[DFT (r2SCAN)] Se2Te2V3 (No. 12), collinear AFM, moments changing sign from one (010) plane to the next: magnetic moment per atom = 0.0 μ_B/atom
[BLYP] ordered Ba0.5Sr0.5Co2O4 (No. 147), uniaxial strain ε = -3% along [0001]: magnetic moment per atom = 0.0 μ_B/atom
[SOGGA] Ni8Zn (No. 139), uniaxial strain ε = -2% along [110]: magnetic moment per atom = 0.4 μ_B/atom
[DFT (LDA)] bcc Fe (Im-3m), +1% biaxial strain in the (110) plane: magnetic moment per atom = 2.0 μ_B/atom [lab value: unstrained Fe (bcc, Im-3m): saturation moment per atom 2.2 μB]
[DFT (PBEsol)] TbPtC2 (Amm2), -2% uniaxial strain along [100]: magnetic moment per atom = 1.4 μ_B/atom
[DFT (r2SCAN)] GdSH (P4/nmm), at 6 GPa: magnetic moment per atom = 2.3 μ_B/atom
[rVV10] PSeU (No. 129): magnetic moment per atom = 0.8 μ_B/atom [lab value: PSeU (I4/mmm): saturation moment per atom 0.3433 μB (5 K, spontaneous moment from easy-axis magnetisation)]
[DFT (r2SCAN)] NpTe2 (No. 129): magnetic moment per atom = 1.3 μ_B/atom
[DFT (PBEsol)] ordered FeCu2Al2.5In1.5 (No. 5): magnetic moment per atom = 0.1 μ_B/atom
[HISS] Co2Fe2Ni3 (No. 8), lattice parameters set to Co2Pd2Ni3 values: magnetic moment per atom = 1.8 μ_B/atom
[DFT (r2SCAN)] AlCo3Ni3Ru (No. 160): magnetic moment per atom = 1.0 μ_B/atom
[DFT (r2SCAN)] Co2B (Fddd), spins alternating (100) planes: magnetic moment per atom = 0.0 μ_B/atom [lab value: Co2B (I4/mcm): saturation moment per atom 0.507 μB (printed per 3d atom)]
[HSE12s] Ba3Fe2Se9Sr (No. 156), pressurized to 3 GPa (remark: not the ground state): magnetic moment per atom = 0.0 μ_B/atom
[DFT (PBEsol)] Co7CuNi2 (No. 156), uniaxial strain ε = -1.2% along [0001]: magnetic moment per atom = 1.2 μ_B/atom
[PBEsol+SOC] Co3Zn4 (No. 166), lattice parameters set to Ir3Zn4 values (remark: doubtful: a control may not isolate what it is meant to, or may not be quite as described): magnetic moment per atom = 0.4 μ_B/atom
[DFT (PBEsol)] TiAg6Al (Pmm2): magnetic moment per atom = 0.1 μ_B/atom
[rev-vdW-DF2] ReS4Se2Ta2 (No. 156): magnetic moment per atom = 0.0 μ_B/atom
[DFT (r2SCAN)] Fe6CoNi5 (P2/m), at 6 GPa: magnetic moment per atom = 1.8 μ_B/atom
[AM05] Co3Ni3Pd2 (No. 156): magnetic moment per atom = 1.0 μ_B/atom
[PBEsol+SOC] As2CdCoMgO8 (No. 1): magnetic moment per atom = 0.2 μ_B/atom
[DFT (PBEsol)] FeIrLaSn2 (No. 119) (remark: not the ground state): magnetic moment per atom = 0.4 μ_B/atom
[WC] Ruddlesden-Popper FeO4Sr2, parallel spins: magnetic moment per atom = 0.4 μ_B/atom
[DFT (PBEsol)] CoNi2In4 (R-3m): magnetic moment per atom = 0.2 μ_B/atom
[hybrid DFT (HSE06)] Co4MnTe6 (No. 148), under biaxial strain of -1% in the (0001) plane (remark: not the ground state): magnetic moment per atom = 0.7 μ_B/atom
[HLE17] CrPPt6 (No. 123): magnetic moment per atom = 0.6 μ_B/atom
[hybrid DFT (HSE06)] CoFe10Pd (No. 12), uniaxial strain ε = +2% along [010]: magnetic moment per atom = 2.6 μ_B/atom
[PBEsol+SOC] Ag5Cr (No. 12): magnetic moment per atom = 0.0 μ_B/atom
[DFT (PBEsol)] FeNi12Pt3 (No. 123), pressurized to 2 GPa: magnetic moment per atom = 0.7 μ_B/atom
[LAK] CoV (No. 221), under uniaxial strain of +1% in the [110] direction, other dimensions fixed: magnetic moment per atom = 1.0 μ_B/atom
[DFT (PBEsol)] Co4Pt5Cu (P4/mmm), +2% biaxial strain in the (001) plane: magnetic moment per atom = 0.9 μ_B/atom
[DFT (r2SCAN)] CrN5Ti4 (No. 139): magnetic moment per atom = 0.2 μ_B/atom
[LDA+SOC] L21 AlCo2Nb: magnetic moment per atom = 0.4 μ_B/atom [lab value: saturation moment per atom 0.338 μB (at 4.2 or 5 K)]